Simulation summary

At the LDA level, PbGe₉Si₂ (P3m1, #156) shows a calculated energy gap of 0.00 eV.
At the HSEsol level, HfWN (P31m, #157) shows a calculated energy gap of 0.00 eV.
According to HSE12, MnPt3Ga2 (P-3m1) (remark: not the ground state) has a calculated energy gap of 0.00 eV.
According to r²SCAN+D4, Ca₃Al₂Te₆ (R3, #146) has a calculated energy gap of 1.16 eV.
According to HSE06, PtGeTe (P213) has a calculated energy gap of 0.51 eV.
According to r²SCAN+D3(BJ), HfSSe (P3m1, #156) ((0001) biaxial strain, ε = -1.5%) has a calculated energy gap of 0.80 eV.
According to HSE03, SrFe2S4 (I4/m) (on the lattice of BaFe2S4) has a calculated energy gap of 2.29 eV.
At the LDA level, Ga₃AlN₂P₂ (Cmm2, #35) shows a calculated energy gap of 0.00 eV.
According to rev-vdW-DF2, TaRu₅ (Cmmm, #65) has a calculated energy gap of 0.00 eV.
According to HSE06, RbMoTeO₆ (P312, #149) (uniaxial strain ε = +1% along [0001]) has a calculated energy gap of 0.00 eV.
According to PBEsol+U, CaBi₂TiO₆ (R3, #146) has a calculated energy gap of 2.79 eV.
At the vdW-DF3-opt1 level, wolframite indium orthotantalate (P2/c, #13) (+1% equibiaxial strain in (001), other strain components zero) shows a calculated energy gap of 3.50 eV.
At the WC level, Ti₃Mg₂ (R3̄m, #166) (-2.4% equibiaxial strain in (0001), other strain components zero) shows a calculated energy gap of 0.00 eV.
According to r²SCAN, Ga₄AlP₄Sb (Imm2, #44) ((001) biaxial strain, ε = -2%) has a calculated energy gap of 0.73 eV.
According to HISS+SOC, Ti₂S₄Br₃Cl (P1, #1) has a calculated energy gap of 2.30 eV.
At the GGA-PBEsol level, MgTiCu₄ (F4̄3m, #216) shows a calculated energy gap of 0.00 eV.
According to r²SCAN+SOC, Nb₃Cr (P4/mmm, #123) has a calculated energy gap of 0.00 eV.
At the HSE06 level, SrBi2Sc2O7 (R32) shows a calculated energy gap of 4.66 eV.
At the HISS+SOC level, Zr₂VZn (P4/mmm, #123) (constrained to the Ti₂VZn lattice) shows a calculated energy gap of 0.00 eV.
According to HSE06, LuHfN (P6̄m2, #187) has a calculated energy gap of 0.00 eV.
According to HSE06+D3(BJ), I₄BrCl (C2, #5) has a calculated energy gap of 1.81 eV.
According to HSE06, V₁₀NiPt (P1̄, #2) has a calculated energy gap of 0.00 eV.
According to CAM-B3LYP, akimotoite (MgSiO3) (R-3) has a calculated energy gap of 11.57 eV. Experimentally, MgSiO3 (enstatite, Pbca) has a band gap of 8.8 eV (300 K, normal-incidence specular reflectance).
At the BEEF-vdW level, Ca₂V₂O₇ (calcium pyrovanadate) (P1̄, #2) (uniaxial strain ε = +3% along [010]) shows a calculated energy gap of 2.84 eV. In experiments on unstrained Ca2V2O7 (P-1), the band gap is 2.67 eV (powder, UV-visible absorption edge).